Q: What does PET-OMat-S (machine-learned potential) give for Co1 Ge1 Pt3 Si3 (Pm) (uniaxial strain ε = -1.5% along [100])?
A: The E(ε) − E(0) is 1.622 meV per atom and the uniaxial stress σ (positive in tension) is -2.486 GPa.

Q: What does HSE06@PBE give for Cd1 Pb1 Te2 (R3m)?
A: The theoretical minimum direct energy gap is 1.045 eV.

Q: What does GFN1-xTB (tight binding) give for B1 N1 (Fm-3m)?
A: The total energy with respect to the P63/mmc structure is 1696 meV per atom.

Task: estimate the DFT-PBEsol result for Mo2 Nb1 W1 (P2/m).
Answer: volume 16 Å³ per atom

Q: What does PET-OMat-S (machine-learned potential) give for cubic K2SiF6 (Fm-3m) (+1.6% uniaxial strain along [001], other dimensions held)?
A: The E(ε) − E(0) is 0.376 meV per atom and the uniaxial stress σ (positive in tension) is 0.478 GPa.

Q: What does RPBE give for Ni1 Pd1 (P4/mmm) (P4/mmm atomic arrangement with 22% mixed pairs)?
A: The density of states N(E) averaged over approximately E$_{F}$ ± 0.4 eV is 1.442 states/eV per atom, the spin polarisation of the electronic states near the Fermi level is -47.81 % and the maximum local spin moment is 0.759 μ_B.

Task: estimate the DFT-PBEsol result for Nb1 O4 Y1 (I-4m2).
Answer: lowest zone-center optical phonon frequency (negative if imaginary) -157.8 1/cm

Q: What does DFT-PBEsol give for a two-dimensional crystal of Cr1 Ge2 Te6 W1?
A: The density of states N(E) averaged over approximately E$_{F}$ ± 0.2 eV is 0.764 states/eV per atom, the spin polarisation of the electronic states near the Fermi level is -4.37 % and the maximum local spin moment is 2.910 μ_B.

Task: estimate the DFT-PBEsol result for ferroelectric LiNbO$_{3}$ (initial symmetry: Cc (No. 9)).
Answer: theoretical minimum direct energy gap 3.500 eV
Experiment gives it a smallest direct gap of 3.9 eV (single crystal, 298 K, direct transition).

Q: What does DFT-PBE give for Hf1 O4 Sn1 (P2$_{1}$/m) (remark: doubtful)?
A: The directional harmonic mean hole mass ⟨1/m$_{h}$*⟩⁻¹ is 2.251 m₀.

Q: What does DFT-PBEsol give for Ca1 Hf1 O6 Pb1 Ti1 (Pm) (remark: doubtful: the cell's symmetry or starting geometry may have kept it from a lower structure)?
A: The electron effective mass is 0.99 m₀.

Q: What does DFT-PBE give for Co8 P5 Pr1 (Pmmn)?
A: The volume is 12 Å³ per atom.

Task: estimate the DFT (r2SCAN) result for Nb1 O6 Sn1 Sr2 (P4/mmm) (P = 9 GPa).
Answer: unit-cell parameter a 3.981 Å, density ρ 6.301 g/cc, mean nearest-neighbor separation 2.158 Å and Sn-site bond length averaged over the 6 nearest neighbours 1.994 Å

Task: estimate the r²SCAN+rVV10 result for ZrSiO4 (P-421m) (at 2.5 GPa).
Answer: theoretical band gap 3.2 eV
In experiments on ZrSiO4 (body-centred tetragonal, I41/amd) at ambient pressure, the band gap is 6.5 eV (approximate).

Q: What does optB88-vdW give for CsCl-type MnZn ((001)-plane biaxial strain: +1.6%)?
A: The density of states N(E) averaged over approximately E$_{F}$ ± 0.4 eV is 0.683 states/eV per atom and the maximum local spin moment is 3.278 μ_B.
Experimentally, unstrained Mn0.50Zn0.50 (alloy, β1, CsCl type, Pm-3m) has an ordered moment of 3.4 μB (for Mn, canted, total Mn moment, neutron diffraction).

Task: estimate the DFT-PBE result for C1 Si3 (P-4m2) (remark: without LO-TO splitting).
Answer: highest phonon wavenumber at q = 0 (without LO–TO splitting) 609 1/cm

Task: estimate the MACE-MPA-0 (machine-learned potential) result for Li2 O2 Pb1 (C2/c).
Answer: isotropic shear modulus μ (Hill approximation) 12.63 GPa, E$_{VRH}$ 34.34 GPa, ν (Hill average) 0.359, speed of sound (longitudinal, polycrystalline) 3.212 km/s, polycrystalline transverse sound velocity 1.505 km/s and Debye temperature Θ$_{D}$ from the average sound velocity 204.2 K

Q: What does DFT (LDA) give for ordered Hf$_{0.75}$Zr$_{0.25}$O$_{2}$ (P-4m2)?
A: The volume is 11 Å³ per atom.

Q: What does DFT-PBE give for BaPtP (P213) (remark: doubtful: it includes the strain energy of another functional's geometry)?
A: The E$_{f}$ is -1.1 eV/atom.

Task: estimate the DFT-PBE result for Co1 Mn3 Si4 (R3) (uniaxial strain ε = -1% along [0001]).
Answer: net magnetization 0.2 μB per atom

Q: What does DFT-PBEsol give for Nb1 O8 Ti1 V2 (Cmmm) (uniaxial strain ε = -1.5% along [100])?
A: The density of states N(E) averaged over approximately E$_{F}$ ± 0.4 eV is 0.456 states/eV per atom, the spin polarisation of the electronic states near the Fermi level is 92.00 % and the maximum local spin moment is 1.319 μ_B.

Task: estimate the DFT-PBEsol result for Cd2MgS3 (I-4m2).
Answer: ε(0) 9

Task: estimate the HSE06@PBE result for In2 O4 Zn1 (Pnma).
Answer: theoretical minimum direct energy gap 2.137 eV

Q: What does GLLB-SC give for ordered W$_{0.25}$Mo$_{0.75}$Se$_{0.75}$Te$_{1.25}$ (P3m1) (remark: doubtful)?
A: The directional harmonic mean hole mass ⟨1/m$_{h}$*⟩⁻¹ is 1.075 m₀.

Task: estimate the DFT-PBE result for ScGaO3 (R32) (+2.4% biaxial strain in the (0001) plane).
Answer: volume 11 Å³ per atom

Q: What does DFT-PBE give for Ge1 O8 Zr3 (Cmmm) (constrained to the Sn$_{3}$GeO$_{8}$ lattice)?
A: The mean nearest-neighbor separation is 1.987 Å and the Zr-site bond length averaged over the 6 nearest neighbours is 2.092 Å.

Q: What does GFN1-xTB (tight binding) give for Mo1 Nb1 S1 Se3 (P3m1) ((0001)-plane biaxial strain: +1.5%)?
A: The volume is 19 Å³ per atom.

Task: estimate the DFT-PBE result for C2 Hf5 N3 (C2/m) ((001)-plane biaxial strain: -4.5%).
Answer: density of states N(E) averaged over approximately E$_{F}$ ± 0.2 eV 0.227 states/eV per atom, E(ε) − E(0) 97.64 meV per atom and average of the two in-plane principal stresses (tension taken as positive) -30.70 GPa

Q: What does GFN1-xTB (tight binding) give for cubic Ti$_{2}$C?
A: The volume is 13 Å³ per atom.

Task: estimate the DFT (r2SCAN) result for beta-Ag2Te (P21/c).
Answer: volume 23 Å³ per atom
In the lab, it shows a volume of 22.61 Å³/atom (diffraction).

Q: What does DFT-PBE give for SnSiC2 (P3m1)?
A: The unit-cell parameter a is 3.347 Å, the unit-cell edge length c is 11.04 Å, the density ρ is 5.300 g/cc and the mean nearest-neighbor separation is 1.985 Å.

Task: estimate the rev-vdW-DF2 result for ZnGeCS (Pmm2) (remark: doubtful).
Answer: directional harmonic mean hole mass ⟨1/m$_{h}$*⟩⁻¹ 0.581 m₀